Computed values

Q: What does r2SCAN give for Co$_3$Si (P6$_3$/mmc) (+2.4% uniaxial strain along [0001])?
A: The calculated E$_{gap}$ is 0.00 eV.
In experiments on unstrained Co3Si (phase not stated), the band gap is 0 eV (metallic, no gap).

Task: estimate the PBEsol result for CaPtCu2 (R3m) (remark: without LO-TO splitting).
Answer: highest Γ-point phonon frequency 247 cm^-1

Q: What does r2SCAN give for In$_2$AlGaSe$_4$ (I$\bar{4}$2m)?
A: The formation enthalpy is -0.74 eV/atom.

Task: estimate the PET-OMat-S (machine-learned potential) result for In$_2$Ga$_4$As$_3$Sb$_3$ (P3m1).
Answer: lowest zone-center optical phonon frequency (negative if imaginary) 26.81 cm^-1

Task: estimate the r2SCAN-L result for LuRhF6 (R-3).
Answer: volume 14.0 A^3/atom

Q: What does PET-OMat-S (machine-learned potential) give for PdCoO$_2$ delafossite?
A: The volume is 10.5 A^3/atom.

Task: estimate the LDA result for Pb$_3$S$_2$Se (C2/c) (-1.6% biaxial strain in the (001) plane).
Answer: volume 25.6 A^3/atom

Task: estimate the r2SCAN+SOC result for LaAg$_2$Ga$_2$ (I4/mmm).
Answer: DOS within ~0.2 eV of E$_F$ 0.499 states/eV per atom

Q: What does MACE-MPA-0 (machine-learned potential) give for TaNbMo$_3$ (R3m) (remark: without LO-TO splitting)?
A: The highest Γ-point phonon frequency is 230 cm^-1.

Task: estimate the PBEsol result for zircon-type LuVO4 (I41/amd).
Answer: volume 12.6 A^3/atom
When it is measured, the volume is 12.80 Å³/atom (298 K, diffraction).

Q: What does PBEsol give for MgInAlSe4 (I-4)?
A: The elastic stiffness coefficient c$_{33}$ is 43.48 GPa, the elastic stiffness coefficient c$_{44}$ is 25.44 GPa, the Poisson's ratio (Voigt–Reuss–Hill average) is 0.285, the polycrystalline longitudinal elastic wave velocity v$_l$ is 3.501 km/s, the transverse acoustic velocity v$_T$ in polycrystalline form is 1.919 km/s and the Debye characteristic temperature from elastic data is 213.0 K.

Task: estimate the r2SCAN result for NiAg$_2$In (I4/mmm) (on the lattice of AuAg2In).
Answer: nearest-neighbor distance averaged over all atoms 2.906 Å and ⟨d$_{NN}$⟩ (Ni site, 12-fold coordination) 2.963 Å